Computed values

- TiWRuAl2 (I4mm), +1% uniaxial strain along [100]: r²SCAN atomic volume 14.8 A^3/atom
- Ga2CS (P3m1): PET-MAD-S 1.6 (machine-learned potential) atomic volume 16.0 A^3/atom
- Ti8Si5Ge3 (Pm), +2% uniaxial strain along [010]: GGA-PBE atomic volume 15.5 A^3/atom
- PtNi4Zn5 (C2/m), -1.5% uniaxial strain along [100]: PET-OMat-S (machine-learned potential) atomic volume 12.6 A^3/atom
- MgCdZnS3 (P3m1): r²SCAN atomic volume 22.5 A^3/atom
- AgAl3 (P4/mmm), -3% biaxial strain in the (001) plane: PET-OMAD-S (machine-learned potential) atomic volume 15.5 A^3/atom
- Ge3SiO8 (P2): PET-OMat-S+D3(BJ) (machine-learned potential) atomic volume 9.0 A^3/atom
- TaNbNi6 (Pmm2): GGA-PBE atomic volume 12.4 A^3/atom
- Li2HfMoO4 (P-6m2): SevenNet-l3i5 (machine-learned potential) atomic volume 10.3 A^3/atom
- vacancy-ordered double perovskite Cs2PbCl6 (Fm-3m): MACE-MPA-0 (machine-learned potential) atomic volume 36.4 A^3/atom; vs observed: volume = 31.39 Å³/atom (diffraction)
- Lu2ScAlO6 (I4/m), at 16 GPa: CHGNet 0.3.0 (machine-learned potential) atomic volume 10.3 A^3/atom
- Sb2STe2 (R3m), at 1.5 GPa: PET-OMat-S+D3(BJ) (machine-learned potential) atomic volume 27.9 A^3/atom
- PdNi4 (R-3m), spins ferromagnetic: GGA-PBEsol atomic volume 11.4 A^3/atom
- tetragonal diplatinum silicide, +1% uniaxial strain along [001]: CHGNet 0.3.0 (machine-learned potential) atomic volume 15.8 A^3/atom; vs observed: unstrained Pt2Si (I4/mmm): volume = 15.49 Å³/atom (diffraction)
- AlN (aluminum nitride) (Fm-3m), -1% biaxial strain in the (001) plane: PET-MAD-S 1.6+D3(BJ) (machine-learned potential) atomic volume 8.0 A^3/atom; vs observed: unstrained AlN (P63mc): volume = 10.43 Å³/atom (diffraction)
- SrCaHfSnO6 (I-4): MACE-MPA-0 (machine-learned potential) atomic volume 13.4 A^3/atom